Calculated properties

At the HSE03 level, Mg2CdZn3O6 (P3m1) (under biaxial strain of +1.2% in the (11-20) plane) shows a calculated smallest direct gap of 2.630 eV. At the DFT (PBEsol) level, Si8C5Ge3 (Cm) (-1.2% strain applied along the [001] axis) shows a density of states within about 0.4 eV of the Fermi level of 0.122 states/eV per atom, an energy relative to the unstrained cell of 1.238 meV/atom and a uniaxial stress, positive in tension of -2.237 GPa. According to DFT (LDA), Ag2CuGe (P3m1) (5 GPa) has a volume of 15 Å³/atom. At the DFT (r2SCAN) level, CoAl2 (P-3m1) shows a density of states within about 0.2 eV of the Fermi level of 0.445 states/eV per atom, a spin polarisation near the Fermi level of -21.77 % and a largest spin moment on one atom of 0.984 μB. According to r2SCAN+rVV10, Ni2AuAlSb2 (R3m) (under biaxial strain of -3.6% in the (0001) plane) has a density of states within about 0.2 eV of the Fermi level of 0.344 states/eV per atom. According to DFT (PBE), Ru4CoPtNi2 (P4/mmm) has a calculated band gap of 0.0 eV. At the RPBE level, alpha-Ti (P6_3/mmc) shows a volume of 18 Å³/atom. As measured, it has a volume of 17.64 Å³/atom (diffraction). At the PBE0@PBE level, Ga3AlO6 (R3) (-1% biaxial strain in the (0001) plane) shows a calculated band gap of 5.6 eV. Experimentally, Al0.5Ga1.5O3 (alloy, monoclinic beta, C2/m) has a band gap of 5.15 eV (film, XPS energy loss onset). At the PBE+D3(BJ) level, AlB3P4 (Imm2) (remark: doubtful) shows a lattice constant b of 13.48 Å. According to PET-OMAD-S (machine-learned potential), Sc3NbN4 (Pm-3m) has an energy of formation of -1.9 eV/atom. At the hybrid DFT (HSE06) level, CdZn4Se5 (I-4m2) shows a calculated band gap of 2.0 eV. As measured, Cd0.2Zn0.8Se (alloy, zincblende, F-43m) has a band gap of 2.37 eV (film, 300 K, spectroscopic ellipsometry). According to DFT (PBEsol), an ultrathin sheet of MoSe2 (in-plane ε_xx = ε_yy = +0.5%) has an ionization energy of 5.4 eV. At the PBE+U level, SrSb2Fe2O7 (R32) shows a lattice constant a of 5.562 Å and a lattice constant c of 24.20 Å. At the DFT (r2SCAN) level, Zn3S2Se (Cm) (-2.4% strain applied along the [100] axis) shows a mean electron mass of 0.18 m_e. According to DFT (PBEsol), VCoSi (F-43m) (remark: doubtful) has a mean electronic relative permittivity of 27.68 and a long-wavelength refractive index (mean over directions) of 5.261. At the MACE-MPA-0 (machine-learned potential) level, Sr2CoMnO5 (P4/mmm) (uniaxially strained by +2.4% along [001], zero transverse strain) shows an energy relative to the unstrained cell of 4.418 meV/atom and a uniaxial stress, positive in tension of 4.398 GPa.